Pd2AgSn (P4/mmm) by hybrid DFT (HSE06) → volume per atom 16.9 A^3/atom
K2LiAgPbO4 (Cm) by DFT (PBEsol) → volume per atom 15.4 A^3/atom
SrPbV2O8 (P-3) by PET-MAD-S 1.6+D3(BJ) (machine-learned potential) → volume per atom 15.1 A^3/atom
RuAg2O5 (I4mm) by rev-vdW-DF2 → volume per atom 15.1 A^3/atom
YCu2Sn2 (P4/nmm), -2% biaxial strain in the (001) plane by DFT (PBEsol) → volume per atom 19.4 A^3/atom
LaAu2ScO4 (C2/m) by DFT (PBEsol) → volume per atom 16.2 A^3/atom
Mn2CoSi (F-43m) by PET-OMat-S (machine-learned potential) → volume per atom 11.1 A^3/atom
Ba2CuSi2O7 (P-421m), at 6 GPa by SevenNet-l3i5 (machine-learned potential) → volume per atom 14.8 A^3/atom; vs experimental value: Ba2CuSi2O7 (P-421m) at ambient pressure: volume = 15.19 Å³/atom (diffraction)
Hf4Si5Ge3 (Cm) by DFT (PBEsol) → volume per atom 16.4 A^3/atom
Pd3Ga7 (Im-3m) by TM → volume per atom 16.6 A^3/atom
IrCo2Ni2Si10 (R3m), at 3 GPa by hybrid DFT (HSE06) → volume per atom 12.9 A^3/atom
V8Cr (I4/mmm) by DFT (r2SCAN) → volume per atom 13.0 A^3/atom
strontium stannate (SrSnO3) (Imma), under uniaxial strain of +2.4% in the [010] direction by DFT (PBEsol) → volume per atom 13.5 A^3/atom; vs experimental value: unstrained SrSnO3 (Pnma): volume = 13.13 Å³/atom (diffraction)
YbCo2Ga2 (I4/mmm), -2% biaxial strain in the (001) plane by DFT-LDA → volume per atom 14.9 A^3/atom
A15 triniobium aluminide, at 3 GPa by WC → volume per atom 16.9 A^3/atom
Ba2PtNiS6 (Fm-3m), at 2 GPa by DFT (r2SCAN) → volume per atom 20.9 A^3/atom